At the EAM (force field) level, L12 PtAu3 (ε_[111] = -1%, uniaxial) shows a strain energy of 0.829 meV per atom and an axial stress under uniaxial loading (tensile positive) of -1.540 GPa.

At the PBE+D3(BJ)-ATM level, hexagonal ordered In0.25Sc0.75N (space group P-6m2, no. 187) ([11-20], [0001] shear strain component = +0.75%) shows a harmonic average of the effective mass of holes over crystal directions of 0.302 m₀, a strain energy of 0.263 meV per atom and a stress in shear of 0.830 GPa.

According to DFT (PBE), orthorhombic MnFe2CoNi8 (space group Pmm2, no. 25) (ε_[010] = +1.2%, uniaxial) has a volume of 11 Å³ per atom.

According to HSE06 hybrid DFT, tetragonal Ruddlesden-Popper Sr3Hf2O7 (space group I4/mmm) (at 3 GPa) has a calculated energy gap of 5.3 eV.

According to mBJ, monoclinic ordered MnS0.5Se0.5 (space group C2/m, no. 12) has a harmonic average of the effective mass of holes over crystal directions of 0.321 m₀ and a largest local spin magnetic moment μ_spin of 4.235 μ_B.

According to DFT-LDA, rhombohedral ordered Ta0.5Nb0.5C (space group R-3m, no. 166) (ε_biax = +1.2% in the (0001) plane) has a mean density of states in a window of roughly ±0.2 eV centred on E_F of 0.358 states/eV per atom and an avg. Fermi velocity v_F of 7.093 10⁵ m/s.

As measured, unstrained InAs (zinc blende, F-43m) has a highest zone-centre phonon of 217.3 cm⁻¹ (300 K, Raman). At the DFT (PBEsol) level, rock-salt indium arsenide (space group Fm-3m, no. 225) (ε_biax = -0.8% in the (111) plane) (remark: without LO-TO splitting) shows a highest Γ-point phonon frequency of 127 cm^-1.

At the PET-OMat-S (machine-learned potential) level, trigonal PtNi3Cu2Al4 (space group P3m1, no. 156) shows a formation energy of -0.4 eV atom⁻¹.